Calculated properties

Calculations on AgCuIn2 in P-3m1 with DFT (PBEsol) yield a formation enthalpy of 0.03 eV per atom.
Calculations on TaWC (tantalum tungsten carbide) in No. 156 with DFT (PBEsol) yield a formation enthalpy of -0.39 eV per atom.
Calculations on ordered Ta₀.₅Nb₀.₅C in No. 187 with PET-OMAD-S (machine-learned potential) yield a V/N of 11.3 Å³ per atom.
With DFT (PBEsol), we obtain for VFeP (vanadium iron phosphide) in No. 216 a ρ_calc of 6.205 g/cc, an average distance from each atom to its closest neighbor of 2.288 Å, a cell parameter a of 5.283 Å and an average P-site bond length (4 nearest neighbors) of 2.288 Å.
Calculations on rock-salt barium telluride (uniaxially strained by -1.5% along [110]) with PBE+D3(BJ) (remark: doubtful) yield an electron effective mass m* of 0.37 m_e.
Calculations on CaAl₂Si₂ (calcium aluminum silicide) in No. 164 (keeping the SrAl₂Si₂ lattice) with DFT (PBEsol) (remark: doubtful) yield a phonon-limited in-plane resistivity ρab at room temperature of 51.30 uOhm cm, a phonon-limited electrical resistivity ρc at room temperature of 157.5 uOhm cm, an electron-phonon interaction constant lambda of 0.190 and a conduction-electron mean free path at room temperature of 13.94 nm.
Calculations on zinc-blende AlP in F-43m (-1.6% biaxial strain in the (110) plane) with WC yield a V/N of 20.1 Å³ per atom.
With DFT-LDA, we obtain for ScAg₂Mg intermetallic in No. 225 a V/N of 17.7 Å³ per atom.
As measured, TiC (Fm-3m) has a = 4.319 Å (NaCl type) and a density of 4.93 g/cm³ (cubic, 293 K). With DFT (PBEsol), we obtain for rock-salt TiC in Fm-3m a cell parameter a of 4.293 Å, a ρ_calc of 5.026 g/cc, an average distance from each atom to its closest neighbor of 2.147 Å and an average distance d_avg from Ti to the 6 nearest atoms of 2.147 Å.
Measurements on unstrained Li2O (Fm-3m) find a volume of 8.18 Å³/atom (diffraction). Calculations on Li₂O (lithia) in No. 225 ((111) plane strained biaxially by +2.4%) with rigid-ion Morse (force field) yield a V/N of 8.5 Å³ per atom.
In experiments on InP (F-43m), the electron mass is 0.079 m_e (298 K, density-of-states). With DFT (PBEsol), we obtain for zinc-blende indium(III) phosphide an electron effective mass m* of 0.05 m_e.
With DFT-LDA, we obtain for TiTaCN in No. 123 (remark: without LO-TO splitting) a highest-frequency Γ mode without LO–TO splitting of 637 1/cm.
Calculations on Si2N2O in Cmc21 with DFT (PBEsol) yield a distance from O to its farthest first-shell neighbor of 1.633 Å.
When ZnS (sphalerite, F-43m) at ambient pressure is measured, the band gap is 3.7 eV (0 K). With HSE06@PBE, we obtain for zinc-blende ZnS in F-43m (at 10 GPa) a calculated band gap of 3.93 eV.
Experiment gives Na (Im-3m) a plasma energy of 5.91 eV (from optical plasma edge, core polarisation neglected). Calculations on bcc sodium with DFT (r2SCAN) yield a density of states within about 0.2 eV of the Fermi energy of 0.442 states/eV per atom, a mean Fermi speed of 11.21 10⁵ m/s, a direction-averaged Drude plasma frequency of 6.116 eV and a directionally averaged resistivity–mean free path product of 14.29 10⁻¹⁶ Ω m².
In the lab, unstrained BN (cubic, F-43m) shows a band gap of 6.0 eV. Calculations on c-boron nitride ((111) plane strained biaxially by -0.5%) with GW (G0W0@PBE) yield a calculated band gap of 6.08 eV.